* SiTe (space group Fm-3m): r²SCAN+rVV10 E_f 0.25 eV per atom
* Zr₅Sn₃ (space group P6₃/mcm): DFT-PBEsol total magnetic moment per atom 0.00 μB/atom
* Hf₂Zn₃ (space group Cmcm), (001) surface: DFT-r2SCAN surface energy 1.84 J/m^2
* PtIrO₄ (space group Cmmm): DFT-r2SCAN average volume per atom 10.8 Å³ per atom
* KIrSe₂ (space group P3̄m1): the RPA on a reaction (on r²SCAN's orbitals) reaction energy ΔEr for liberating Se(s) at the RPA level 0.70 eV per Se atom
* BaLa₈CoSi₆O₂₆ (space group P3): DFT-r2SCAN calculated density 5.42 g/cm^3, energy relative to competing phases 18 meV atom⁻¹, cohesion energy 6.75 eV per atom
* Dion–Jacobson RbSr₂Nb₃O₁₀: GW (G0W0 from r²SCAN) calculated VBM–CBM gap 3.39 eV
* AlTeI (space group Pnnm): DFT-r2SCAN E_f -0.68 eV per atom
* Li4Ni3O3F4 (space group I4/mmm): r²SCAN+U bulk modulus 125 GPa
* SiAs₄Te₈ (space group F4̄3m): r²SCAN+rVV10 calculated VBM–CBM gap 0.42 eV
* Sr₂RuNbO₆ (space group I4/m), (110) surface: DFT-r2SCAN surface energy 1.31 J/m^2
* CoSn₄ (space group Ccce): DFT-r2SCAN calculated density 7.92 g/cm^3, energy relative to competing phases 87 meV atom⁻¹, cohesion energy 3.47 eV per atom, Fermi-level density of states 0.38 per eV per atom
* RbSc₂F₇ (space group Cmmm): DFT-HSE06 calculated direct band gap 8.32 eV, calculated Eg^SOC 8.28 eV
* LaPdAl₃ (space group I4mm), (110) surface: DFT-r2SCAN vacuum work function 3.82 eV
* LiSnVO₄ (space group Imma): r²SCAN+U+rVV10 average volume per atom 11.4 Å³ per atom
* TiO(SO4) (space group P212121): DFT-r2SCAN average volume per atom 13.1 Å³ per atom; vs measured: TiO(SO4) (Pnma): volume 12.95 Å³/atom (298 K, diffraction)